Formula, Space group, System, Method, Result, expt.
Ac₂NiCoO₆, "Fm3̄m, No. 225", -, DFT (r2SCAN), magnetic moment 0.30 Bohr magnetons per atom, -
Zr5SiSb3, P63/mcm, -, DFT (r2SCAN), −ΔE_rxn for H₂ uptake 0.69 eV per molecule; first-step H₂ uptake by mass 0.24 %, -
Tl₂Ag₂SnS₄, "Ibam, No. 72", -, r2SCAN+rVV10, formation energy per atom -0.38 eV per atom, -
Si, "Cmmm, No. 65", no spin, DFT (r2SCAN), volume 20.7 A^3/atom, Si (Fd-3m): volume 20.02 Å³/atom (diffraction)
Sr3Al2As3P, C2, -, r2SCAN+rVV10, volume 26.1 A^3/atom, -
LaRuB, "P4/nmm, No. 129", no spin, DFT-PBE, density 6.61 g cm⁻³; crystal binding energy relative to isolated atoms 6.09 eV per atom; DOS at the Fermi level 0.89 per eV per atom, -
Cs₃AgCl₄, "I4̄3m, No. 217", -, hybrid DFT (HSE06), computed electronic band gap 5.06 eV, -
Mn₃Mo₃O₈, "R3m, No. 160", -, DFT (r2SCAN), density 6.01 g cm⁻³; energy relative to the most stable decomposition products 17 meV per atom; crystal binding energy relative to isolated atoms 5.49 eV per atom, -